When InSe (layered, R3m) is measured, the electron affinity is 4.45 eV (few layers). Calculations on a sheet of 3R-InSe (2 layers thick) with HSE06@PBE yield an electron affinity of 4.38 eV.

With PBEsol, we obtain for Al2AsP (P-4m2) a theoretical widest gap near the Fermi level of 1.239 eV and a theoretical gap between filled and empty levels of 1.239 eV.